First-principles data

formula	space group	system	method	remark	result	measured
GaSb₂BBi₄	P3m1	-	revPBE	-	calculated band gap 0.00 eV	-
low quartz (silica)	-	[0001] axis strained uniaxially by -1%	DFT-PBE	-	V/N 12.5 A^3/atom	unstrained SiO2 (P3121): volume 12.58 Å³/atom (diffraction)
ZrNb₂MoN₄	Cm	+3% equibiaxial strain in (100)	DFT-PBE	-	density of states N(E) averaged over approximately EF ± 0.2 eV 0.355 states/eV per atom; elastic strain energy 28.12 meV/atom; mean in-plane normal stress in the tension-positive convention 12.14 GPa	-
ZrGeSiN₄	Cm	-	PET-OMat-S+D3(BJ) (machine-learned potential)	without LO-TO splitting	highest optical phonon frequency at Γ 963 cm-1	-
WVS₂Se₂	P6̄m2	-	PBE+D3(BJ)	-	magnetization M 0.11 μB/atom	-
Mo2Rh2Cu	I4mm	-	SevenNet-0 (machine-learned potential)	without LO-TO splitting	highest optical phonon frequency at Γ 236 cm-1	-
PtPdSnSi	Pmc2₁	-1.5% biaxial strain parallel to (010), zero out-of-plane strain	DFT-PBEsol	-	density of states N(E) averaged over approximately EF ± 0.2 eV 0.243 states/eV per atom; elastic strain energy 7.808 meV/atom; mean in-plane normal stress in the tension-positive convention -5.074 GPa	-
Ca2HfNbO6	P4/mmm	-	DFT-PBEsol	-	E_f -3.08 eV atom⁻¹	-